Computed values

Within PBE+SOC, tellurium-I is found to have a frequency of the lowest Γ-point optical mode (negative values denote imaginary frequencies) of 80.21 cm^-1.

Experiment gives SrTe (Fm-3m) a smallest direct gap of 3.6 eV (optical spectroscopy). Within HSE06@PBE, rock-salt strontium monotelluride (Fm-3m) is found to have a computed band-gap energy of 2.40 eV.

Y3Ni8B6 (Fmmm) was studied in DFT (PBE), where its ΔHf equals -0.46 eV atom⁻¹.

InVS2Se2 (Cm) (+1.5% uniaxial strain along [001]) was studied in PBE+D3(BJ), where its distance from sulfur to the furthest atom in its first coordination sphere equals 2.705 Å and its average lateral strain equals -0.312 %.

Experimentally, HfO2 (phase not stated) has a band gap of 5.6 eV (approximate, gate dielectric). t-hafnium(IV) oxide (uniaxially strained by +2% along [001]) was studied in HSE06@PBE, where its computed band-gap energy equals 6.46 eV.

Within DFT (PBEsol), InAlO3 (R32) ((0001) plane strained biaxially by +0.5%) is found to have an average electron effective mass of 0.26 m₀.

Within DFT (PBE), Sc5Ni4Si2P4 (Immm) is found to have a lattice parameter along the a axis of 3.807 Å, a lattice constant b of 8.969 Å and a cell length c of 13.03 Å.

Within DFT (PBEsol), ZrNbSi2 (P2_1/m) is found to have an atomic volume of 16.2 Å^3/atom.

Within DFT (PBE), zinc-blende AlP (F-43m) (+2.25% biaxial strain in the (001) plane) is found to have a ΔE vs. the undeformed cell of 8.013 meV per atom and a direction-averaged in-plane stress σip (positive for tension) of 2.674 GPa.

NbWMo2Se8 (Imm2) ((010) plane strained biaxially by -1.5%) was studied in PBE+D3(BJ), where its distance from selenium to the furthest atom in its first coordination sphere equals 2.571 Å and its out-of-plane strain ε⊥ for the (010) orientation equals 0.591 %.

Within HSE06@PBE, GaAlN2 (P3m1) (biaxially strained by +2% in the (0001) plane, cell otherwise fixed) is found to have a computed lowest direct bandgap of 3.628 eV.

Within PET-OMat-S (machine-learned potential), NbNiCuAl (P4mm) is found to have a ΔHf of -0.28 eV atom⁻¹.

Within SevenNet-l3i5 (machine-learned potential), NaEuTl2 (P4/mmm) is found to have a frequency of the lowest Γ-point optical mode (negative values denote imaginary frequencies) of 37.04 cm^-1.

Within DFT-LDA, In5AlN4As2 (Cm) (remark: doubtful: it includes the strain energy of another functional's geometry) is found to have a ΔHf of -0.16 eV atom⁻¹.

Within hybrid DFT (HSE06), InAlSb2 (P3m1) is found to have a computed band-gap energy of 1.18 eV.

Within DFT-LDA, Al2InN3 (P-3m1) ((0001) plane strained biaxially by +1%) is found to have an average electron effective mass of 0.34 m₀.

Sc7AlN8 (Fmm2) was studied in DFT-LDA, where its average electron effective mass equals 0.41 m₀.

When GeTe (R3m) is measured, the formation enthalpy is -7.8 kcal/mol (298 K). γ-germanium(II) telluride (Pnma) was studied in MACE-MPA-0 (machine-learned potential) (remark: doubtful: it includes the strain energy of another functional's geometry), where its ΔHf equals -0.10 eV atom⁻¹.

GaAl7N8 (P3m1) ((0001) plane strained biaxially by -0.75%) was studied in DFT (PBE), where its hole eff. mass (directional harmonic avg.) equals 0.771 m₀, its ΔE vs. the undeformed cell equals 1.774 meV per atom and its direction-averaged in-plane stress σip (positive for tension) equals -3.430 GPa.

Within MACE-MPA-0 (machine-learned potential), Mg2SnGeO6 (R3) (uniaxially strained by -1.6% along [1-100]) is found to have an atomic volume of 10.8 Å^3/atom.

A 2D form of Ge2P2Te (biaxial in-plane strain ε = -2.4%) was studied in DFT-LDA (remark: without LO-TO splitting), where its top zone-centre optical mode equals 389 cm^-1.

Be5Sc (P6/mmm) (-0.5% biaxial strain in the (0001) plane) was studied in PET-MAD-S 1.6 (machine-learned potential), where its atomic volume equals 10.3 Å^3/atom.

Na3LiS4 (P-3m1) was studied in DFT-LDA, where its average electron effective mass equals 0.60 m₀.

Within DFT (PBE), FeCl2 (iron dichloride) (P4_2/mnm) ((001) plane strained biaxially by -1.6%) (remark: not the ground state; doubtful) is found to have a N(E) within ~0.2 eV of EF of 1.200 states/eV per atom and a ΔE vs. the undeformed cell of 1.715 meV per atom.

Sr2CoAg (P4/mmm) was studied in PET-OMat-S (machine-learned potential), where its frequency of the lowest Γ-point optical mode (negative values denote imaginary frequencies) equals 62.80 cm^-1.

Within DFT (PBEsol), BiScO3 (Pnma) (+3% uniaxial strain along [100]) is found to have a lattice parameter along the a axis of 6.017 Å, a lattice constant b of 7.930 Å, a cell length c of 5.484 Å, a density of 7.663 g/cm³, a nearest-neighbor distance averaged over all atoms of 2.140 Å and a shortest bond length from Sc to its first coordination sphere of 2.097 Å.

Within DFT (PBE), a 2D form of ScBiSb2Se2Te4 is found to have a lattice parameter along the a axis of 4.189 Å, a lattice constant b of 7.402 Å, a nearest-neighbor distance averaged over all atoms of 2.852 Å, a thickness t measured between outermost atomic centres of 7.146 Å, a shortest bond length from Se to its first coordination sphere of 2.708 Å and a distance from selenium to the furthest atom in its first coordination sphere of 3.365 Å.

TaWSe2S2 (P3m1) was studied in PET-OMat-S (machine-learned potential) (remark: doubtful: it includes the strain energy of another functional's geometry), where its ΔHf equals -0.77 eV atom⁻¹.

YGe2TaO6 (P4/mmm) was studied in HSE06@PBE, where its computed lowest direct bandgap equals 2.458 eV.

Within GW (G0W0 from PBE), zinc-blende SiGe (F-43m) is found to have a computed lowest direct bandgap of 2.742 eV.

In the lab, ZrCl4 (P2/c) shows a = 6.361, b = 7.407, c = 6.256 Å (X-ray diffraction, on the paper's own axes) and a density of 2.803 g/cm³ (monoclinic, 288 K). Within r2SCAN+D3(BJ), ZrCl4 (zirconium chloride) (P2/c) is found to have a lattice parameter along the a axis of 6.313 Å, a lattice constant b of 7.350 Å, a cell length c of 6.220 Å, a density of 2.838 g/cm³, a nearest-neighbor distance averaged over all atoms of 2.393 Å and a cell angle beta (conventional cell) of 109.1 degrees.

Sn2ScTaO6 (P4/mmm) (same cell size and shape as Sn2AlTaO6) was studied in DFT (PBEsol), where its computed lowest direct bandgap equals 1.163 eV.